Formula & Symmetry & Case & experiment & Method & Remark & Result \\
\hline
SnSi3 & P3m1, no. 156 & uniaxial strain ∥ [1-100]: +3.6% & - & DFT (LDA) & - & atomic volume 23 A^3/atom \\
VTa2NbO8 & Cmm2, no. 35 & (001)-plane biaxial strain: -1% & - & DFT-PBEsol & - & lattice parameter along the a axis 6.664 Å; unit cell dimension b 6.728 Å; lattice parameter c 6.025 Å; crystallographic density Dx 7.791 g/cm^3; average nearest-neighbor distance 1.985 Å; shortest O–X distance (X in the first shell) 1.974 Å \\
SnPtS4 & P2/m & -1% biaxial strain in the (001) plane & - & PBE+D3(BJ) & - & lattice parameter along the a axis 5.247 Å; unit cell dimension b 3.592 Å; lattice parameter c 6.279 Å; crystallographic density Dx 6.204 g/cm^3; average nearest-neighbor distance 2.425 Å; shortest S–X distance (X in the first shell) 2.396 Å \\
Ga2AlB3N6 & R3, no. 146 & pressurized to 6 GPa & - & DFT (LDA) & doubtful: the result may have an error that comes from the set-up or the analysis & directionally averaged hole effective mass (harmonic mean) 0.921 m0 \\
CoMoSi & P-62m, no. 189 & pressurized to 3 GPa & - & PET-MAD-S 1.6 (machine-learned potential) & - & atomic volume 13 A^3/atom \\
RbCuMnS2 & I-4m2, no. 119 & (001)-plane biaxial strain: -4.5% & - & DFT-PBE & - & lattice parameter along the a axis 3.820 Å; lattice parameter c 14.30 Å; crystallographic density Dx 4.267 g/cm^3; average nearest-neighbor distance 2.608 Å; shortest S–X distance (X in the first shell) 2.402 Å; d_max from S to its first coordination shell 2.402 Å \\
Hf2S3Te & P3m1 & - & - & PBE+D3(BJ) & - & formation enthalpy -1.3 eV atom⁻¹ \\
violarite (FeNi2S4) & Fd-3m, no. 227 & (110)-plane biaxial strain: -1% & unstrained FeNi2S4 (Fd-3m): volume 15.14 Å³/atom (diffraction) & DFT-PBEsol & - & atomic volume 14 A^3/atom \\
chalcopyrite AgInS2 & - & - & - & SevenNet-l3i5 (machine-learned potential) & without LO-TO splitting & ω_max(Γ) 295 cm⁻¹ \\
GeSi5N8 & I-4, no. 82 & (001)-plane biaxial strain: +1.6% & - & GFN1-xTB (tight binding) & - & strain energy Es 5.006 meV/atom; average in-plane stress (σxx + σyy)/2 (tensile > 0) 4.695 GPa \\
rhombohedral BaTiO3 & R3m & - & volume 12.83 Å³/atom (diffraction) & rSCAN & - & atomic volume 13 A^3/atom \\
Zr5SiN8 & I-4, no. 82 & - & - & PET-OMat-S (machine-learned potential) & without LO-TO splitting & ω_max(Γ) 774 cm⁻¹ \\
ZnNiTi2O6 & R3, no. 146 & - & - & rigid-ion Morse (force field) & - & elastic tensor component C44 53.89 GPa; ν_VRH 0.301; polycrystalline longitudinal sound velocity 7.376 km/s; transverse acoustic velocity vT in polycrystalline form 3.938 km/s; ΘD (elastic) 600.4 K \\
RuPt & P4/mmm & +0.8% biaxial strain in the (001) plane & - & PET-OMAD-S (machine-learned potential) & - & softest optical mode frequency at q = 0 (negative if unstable) 161.1 cm⁻¹ \\
Ni6GeSi5 & Pmm2, no. 25 & - & - & AM05 & - & electronic density of states near the Fermi level (within about 0.4 eV) 0.284 states/eV per atom \\
Bi3SbSe6 & - & 2D slab, εyy = +2%, other strain components zero, y in-plane and ⊥ shortest lattice vector & - & DFT-PBE & - & computed bandgap 0.6 eV \\